Calculated properties

Within HSE06@PBE, RbAu3S2 (C2/m) is found to have a calculated lowest direct band-gap energy E_dir of 2.285 eV.
ordered GaP0.25As0.75 (R3m) was studied in GW (G0W0 from PBE), where its calculated lowest direct band-gap energy E_dir equals 1.279 eV. As measured, GaP0.25As0.75 (alloy, F-43m) has a band gap of 1.72 eV (film, photoluminescence).
Within PBEsol, ordered Cd0.2Mg0.8S (R3m) is found to have a calculated lowest direct band-gap energy E_dir of 2.263 eV.
Within PBE0@PBE, β-quartz germanium dioxide (P6222) is found to have a calculated lowest direct band-gap energy E_dir of 5.697 eV. In the lab, GeO2 (rutile, P42/mnm) shows a band gap of 4.68 eV.